| crystal | space group | system | theory | remark | result | experiment |
|---|---|---|---|---|---|---|
| MgTiO3 (magnesium titanium oxide) | Pm-3m, No. 221 | - | SevenNet-l3i5 (machine-learned potential) | - | bulk modulus 185 GPa | MgTiO3 (R-3): bulk modulus = 161 GPa (single crystal, high-pressure single-crystal X-ray diffraction) |
| TaNbO5 | P2/m | -1.2% biaxial strain in the (001) plane | optB88-vdW | doubtful | mean electron mass 0.75 electron masses | - |